Simulation summary

Crystal & Space group & System & experimental value & Theory & Calculated band gap Eg [eV] \\
\hline
cubic RuTe2 & - & (001) face, 9.7 Å film & bulk RuTe2 (Pa-3): band gap = 0.39 eV (single crystal, optical absorption) & PBE0@PBE & 1.73 \\
In3P2As & P3m1 & (11-20) surface, 6.3 Å film & - & GGA-PBEsol & 0.48 \\
HfZrS4 & C2/m & - & - & DFT-LDA & 0.59 \\
Ba2ScTaS6 & R-3 & (11-20) face, 7.1 Å film & - & HSE06 hybrid DFT & 2.34 \\
InSc2N3 & - & (10-10) surface slab, about 11 Å thick ({211} on the underlying cubic axes), with As for the outermost N & - & GGA-PBE & 0.00 \\
MgPbSSe & R3m & (11-20) surface, 6.1 Å film & - & PBE0@PBE & 2.10 \\
Ga3AlAs4 & Cm & (010) surface, 4.1 Å film & Ga0.75Al0.25As (alloy, F-43m): band gap = 1.81 eV (film, 300 K, direct, reflectivity) & HSE06@PBE & 2.29 \\
Na2TaNbO6 & Fm-3m & - & - & HSE06@PBE & 3.75 \\